DFT results

## scandium gallium aluminum nitride ScGaAl2N4 [Pm]
DFT-PBE results
calculated smallest direct gap: 3.251 eV

## LuCuNCl [P3m1]
HSE06+D3(BJ) results
calculated smallest direct gap: 3.824 eV

## gallium aluminum nitride GaAl3N4 [P-43m], -2% biaxial strain in the (001) plane
HSE06@PBE results
calculated smallest direct gap: 4.576 eV
experimental value: Al0.75Ga0.25N (alloy, wurtzite, P63mc): band gap 5.25 eV (film, 300 K, deep-UV photoluminescence)

## Zn2SSe [P-4m2], +3% biaxial strain in the (001) plane
DFT-PBEsol results
calculated smallest direct gap: 1.373 eV

## indium gallium aluminum oxide In2GaAlO6 [P-6m2], +1.6% uniaxial strain along [0001]
HSE06@PBE results
calculated smallest direct gap: 3.694 eV

## Ti3GeO8 [Cmmm], on the lattice of Sn3GeO8
PBEsol+U results
calculated smallest direct gap: 1.387 eV

## ε-iron monosilicide [P213], +1.6% uniaxial strain along [001]
GW (G0W0@PBEsol) results
remark: doubtful: the step to a band edge, which was taken from another method's bands, may not hold here
calculated smallest direct gap: 0.164 eV
experimental value: unstrained FeSi (cubic FeSi (B20), P213): smallest direct gap 0.07 eV (single crystal, 7 K, spectroscopic ellipsometry)

## Ga4Al4NP7 [Cm], +3.6% shear strain between [001] and [010]
HSE06@PBE results
calculated smallest direct gap: 0.954 eV

## Ga4PAs2Sb [Pmm2]
hybrid DFT (HSE06) results
calculated smallest direct gap: 1.016 eV

## Cd4Hg2SSe5 [P3m1]
DFT (r2SCAN) results
calculated smallest direct gap: 0.262 eV

## CaTiO3 [P4mm]
HSEsol results
calculated smallest direct gap: 4.425 eV
experimental value: CaTiO3 (orthorhombic perovskite, Pnma): smallest direct gap 3.5 eV (Gamma-Gamma, approximate)

## stishovite (SiO2) [P42/mnm]
DFT-PBEsol results
calculated smallest direct gap: 5.131 eV
experimental value: optical gap 8.75 eV (single crystal, 290 K, optical absorption threshold)

## Na3Co3GeO8 [P2/m]
PBEsol+U results
calculated smallest direct gap: 2.488 eV

## AlB5N6 [Amm2], at 3 GPa
DFT (LDA) results
calculated smallest direct gap: 2.699 eV

## cesium lithium nickel fluoride CsLiNiF6 [F-43m]
DFT-PBE results
calculated smallest direct gap: 1.767 eV

## Rb2CdSe2O6 [R-3m]
DFT-PBEsol results
calculated smallest direct gap: 4.197 eV
experimental value: band gap 4.75 eV (powder, UV-vis diffuse reflectance)